DFT results

In the lab, MnAl2O4 (Fd-3m) shows a shear modulus of 88.7 GPa (single crystal, Brillouin scattering), a C11 of 271.3 GPa (single crystal, Brillouin scattering) and a C12 of 164.8 GPa (single crystal, Brillouin scattering). manganese aluminate spinel was studied in optB88-vdW, where its isotropic shear modulus equals 76.7 GPa, its Young's modulus of a randomly oriented polycrystal equals 202 GPa, its Poisson's ratio of a randomly oriented polycrystal equals 0.320, its elastic stiffness c11 equals 263 GPa, its elastic stiffness c12 equals 149 GPa and its elastic stiffness c13 equals 149 GPa. Measurements on ZrC (Fm-3m) find a longitudinal speed of sound of 8.24 km/s (298 K) and a Debye temperature of 700 K (from elastic constants, per gram-atom basis, average or preferred value). cubic zirconium carbide was studied in PBE+D3, where its v_L equals 8.29 km s⁻¹, its shear wave velocity equals 5.05 km s⁻¹ and its Debye characteristic temperature equals 709 K. Within HSE06, LiBH4 (Pnma) is found to have a unit-cell parameter a of 7.228 Å, a b of 4.375 Å and a c of 6.565 Å. Experimentally, CdSnP2 (I-42d) has a band gap of 1.17 eV (chalcopyrite). Within DD-RSH-CAM with spin-orbit coupling, chalcopyrite cadmium tin phosphide (I-42d) (r2SCAN+rVV10 optimized structure) is found to have a calculated E_g of 1.2 eV. Measurements on TiNi3 (P63/mmc) find a volume of 11.67 Å³/atom (diffraction). eta-TiNi3 (P63/mmc) was studied in r2SCAN-L, where its volume equals 12 Å3/atom. Experiment gives Ni2ZrSn (Fm-3m) a volume of 15.38 Å³/atom (diffraction). full-Heusler Ni2ZrSn was studied in HSEsol, where its volume equals 15 Å3/atom. Within r2SCAN+rVV10, PtHg (P4/mmm) is found to have an E_f of 0.0 eV atom⁻¹. As measured, NaClO3 (P213) has a shear modulus of 13.56 GPa (cubic, 298 K, Hill average of single-crystal constants, resonance), a Poisson's ratio of 0.277 (cubic, 298 K, Hill average of single-crystal constants, resonance), a C11 of 49.2 GPa (cubic, single crystal, 298 K) and a C12 of 14.2 GPa (cubic, single crystal, 298 K). Within revTPSS, cubic sodium chlorate is found to have an isotropic shear modulus of 12.7 GPa, a Young's modulus of a randomly oriented polycrystal of 31.8 GPa, a Poisson's ratio of a randomly oriented polycrystal of 0.249, an elastic stiffness c11 of 42.0 GPa, an elastic stiffness c12 of 10.7 GPa and an elastic stiffness c13 of 10.7 GPa.